## Ir3Sn2Sb (Cmcm)
r2SCAN+rVV10 results
density: 13.43 g/cm3
energy above the convex hull of competing phases: 9 meV atom⁻¹
energy of cohesion: 5.63 eV/atom
density of states at the Fermi level: 0.39 per eV per atom

## InAl2As3 (P-4m2)
r2SCANh results
calculated smallest direct gap: 1.89 eV
density: 4.45 g/cm3

## (101) NaRhPdSb surface (P4/nmm)
PBEsol results
E_vac − EF: 2.71 eV

## potassium thioantimonite (K3SbS3) (P213), temperature: 600, bands: hse06, doping: 21
Boltzmann transport with scattering in proportion to the density of states (r2SCAN's bands fitted to HSE06's, with spin-orbit coupling) results
n-type Seebeck coefficient S (n = 10²¹ cm⁻³, T = 600 K, τ⁻¹ ∝ DOS): -144 μV/K
S (p-type, 10²¹ cm⁻³, 600 K, 1/τ ∝ DOS): 281 μV/K

## AgCuZnAlSe4 (I-4)
r2SCAN+rVV10 results
formation energy: -0.56 eV/atom

## Ta3WSe2 (P4mm), gap: HSE06, wavelength: 365, period: 100, width: 30, height: 150
r2SCAN, with independent particles results
Re(ñ) of the film at 365 nm: 2.75
film k at 365 nm: 2.22

## CsW3Br3Cl4 (R3)
r²SCAN results
cell volume per atom: 31.3 A^3/atom
expt.: CsW3Br3Cl4 (P31c): volume 29.44 Å³/atom (diffraction)

## (001) MgGaAlO4 surface (Imma)
r²SCAN results
remark: may be polar
surface energy per unit area: 2.26 J/m^2

## cubic perovskite lanthanum aluminate
HSE06 results
formation energy: -3.44 eV/atom
expt.: LaAlO3 (perovskite, R-3c): formation enthalpy -1801.6 kJ/mol (298 K)

## Ta3Zn2InC (Fd-3m)
r2SCAN, intrinsic part, bands filled at 300 K results
σSH (r2SCAN): -1325 ħ/e S/cm
unconventional spin Hall conductivity (r²SCAN, spin polarisation along the spin flow): 0 ħ/e S/cm

## Ta2VB2 (P4/mbm), start: r²SCAN
G0W0@r2SCAN results
τe at 2 eV (G₀W₀): 11.6 fs
G₀W₀ IMFP for 2 eV electrons: 4.5 nm
G0W0 quasiparticle lifetime of holes 2 eV below the Fermi level: 7.2 fs
hot-hole inelastic mean free path λh at 2 eV from one-shot GW: 1.9 nm
G₀W₀ IMFP for 5 eV electrons: 0.8 nm

## (0001) TiTeS surface (P3m1)
r2SCAN+rVV10 results
surface energy per unit area: 0.18 J/m^2